Computed values

monoclinic Mg<sub>2</sub>Si<sub>2</sub>As<sub>3</sub>P (space group C2) by r2SCAN -> E<sub>f</sub> -0.45 eV atom⁻¹
monoclinic Er<sub>3</sub>PdGe<sub>3</sub> (space group C2/m), spin-restricted by r2SCAN -> theoretical density 9.24 g/cm3, density of states at the Fermi level 0.539 per eV per atom
wurtz-kesterite CZSiS by r2SCAN -> V/N 17.9 A^3/atom [lab value: Cu2ZnSiS4 (Pmn21): volume = 18.26 Å³/atom (296 K, diffraction)]
tetragonal TiTc<sub>2</sub>(110) surface (space group I4/mmm), sites: 1 by RPA, on RPBE's structures -> E<sub>ads</sub>^RPA(OH) -1.29 eV, E<sub>ads</sub>^RPA(CH) 0.06 eV, E<sub>ads</sub>(OH) − E<sub>ads</sub>(CH) (RPA) -1.34 eV